Computed values

[GGA-PBEsol] monoclinic Rb₂AuCuO₂ (space group C2/m), constrained to the Cs₂AuCuO₂ lattice: lowest zone-center optical phonon frequency (negative if imaginary) = 32.70 cm-1
[PET-OMAD-S (machine-learned potential)] orthorhombic ordered Si₀.₅Ge₀.₅ (space group Imm2): average volume per atom = 21.2 A^3/atom
[PET-OMAD-S (machine-learned potential)] orthorhombic Ba₂HfTiO₆ (space group Pmm2), pressurized to 3 GPa: average volume per atom = 13.3 A^3/atom
[GFN1-xTB (tight binding)] orthorhombic ordered Sn₀.₃₇₅Si₀.₆₂₅ (space group Cmm2), uniaxially strained by +1% along [100]: average volume per atom = 24.6 A^3/atom
[GGA-PBEsol] MgMnGe2N4 (space group Cm): mean Mn-site bond distance (CN = 3) = 2.031 Å
[PBE0@PBE] 3R-WS₂, (0001) in-plane biaxial strain of -4.5%: calculated smallest direct gap = 3.401 eV [experiment: unstrained WS2 (3R, R3m): smallest direct gap = 2.06 eV (77 K, A exciton transition energy, exciton binding not added)]
[rev-vdW-DF2] orthorhombic ordered W₀.₂₅Mo₀.₇₅Se₂ (space group Pmm2): E_f = -0.65 eV atom⁻¹
[HSE06@PBE] monoclinic Cd₃SSeTe (space group Cm), Cm atomic arrangement with 57% mixed pairs: calculated E_gap = 1.27 eV
[DFT-LDA] α-GeSe (space group Pnma): Voigt–Reuss–Hill shear modulus = 25.32 GPa, Young's modulus (Voigt–Reuss–Hill average) = 63.88 GPa, isotropic Poisson ratio (VRH) = 0.261
[GGA-PBE] cubic LuYCo₄ (space group F4̄3m), in the ferromagnetic phase: E_f = -0.24 eV atom⁻¹
[GGA-PBEsol] tiemannite (HgSe), (111) in-plane biaxial strain of +2.4%: average volume per atom = 29.8 A^3/atom [experiment: unstrained HgSe (F-43m): volume = 28.15 Å³/atom (diffraction)]
[DFT-LDA] trigonal Ga₃P₂As (space group P3m1), uniaxially strained by +1.5% along [0001] (remark: without LO-TO splitting): highest-frequency Γ mode without LO–TO splitting = 365 cm-1